Simulation summary

compound	symmetry	case	theory	remark	calculated band gap [eV]	measured
VTl3Se4	I-43m	-4.5% biaxial strain in the (001) plane	GW (G₀W₀@PBE)	-	1.73	-
PHF2	P212121	-0.75% biaxial strain in the (001) plane	TPSS	-	3.36	-
Zn2MgO3	Cm	Cm order with 44% unlike pairs	HSE06@PBE	-	3.28	Zn2MgO3 (alloy, P63mc): band gap 3.99 eV (film, optical transmission)
TaAgCo2	P4/mmm	-	DFT (PBE)	-	0.00	-
Ni2CoTiSi4	Pm	-	DFT (PBEsol)	-	0.00	-
GeP2Te4	I-4m2	at 3 GPa	DFT (PBEsol)	-	0.00	-
NaKGeF6	F-43m	-	HSE06@PBE	-	8.03	-
W3MoRu2	Amm2	-	DFT (PBEsol)	-	0.00	-
M'-TaLuO4	P2/c	-	HSE06@PBE	-	6.05	-
Co2Pt2PdNi	C2/m	-1% biaxial strain in the (001) plane	BLYP	-	0.00	-
GaZn2CuSe4	R3m	-	rSCAN	-	0.00	-
VTaLi2O6	R-3	-	DFT-LDA	-	1.32	-
Mg3Cd5O8	Pm	on the lattice of Mg3Zn5O8	DFT (PBEsol)	-	0.64	-
SbBP2	P3m1	-	PBE+D2	-	0.00	-
NaMoCs2F6	Fm-3m	-	HSE06 hybrid DFT	-	4.53	-
ordered Ta0.5Nb0.5Ru	P4mm	at 2 GPa	r2SCAN meta-GGA	-	0.00	-
MgCd2Te3	P3m1	-	HSE06@PBE	-	1.90	-
Ta2ZrC3	P-3m1	-	r2SCAN+SOC	-	0.00	-
CdPbGeS4	I-4	-1.2% biaxial strain in the (001) plane	HSE06@PBE	doubtful: the step to a band edge, which was taken from another method's bands, may not hold here	2.75	-
SnHfTe4	-	2D sheet	HSE06 hybrid DFT	-	0.00	-
cristobalite-like BPO4	-	-3% biaxial strain in the (001) plane, other dimensions held	PBE+D3(BJ)	-	7.50	-
zinc-blende InAs	-	-	r2SCAN meta-GGA	doubtful: so small a gap may close between the k-points	0.08	band gap 0.36 eV (sphalerite, at Γ)
Zn5Ni5CaSr	Cmm2	+1.5% uniaxial strain along [100]	DFT (PBE)	-	0.00	-
VCrS4	P-6m2	+1.5% biaxial strain in the (0001) plane, other dimensions held	DFT-LDA	-	0.00	-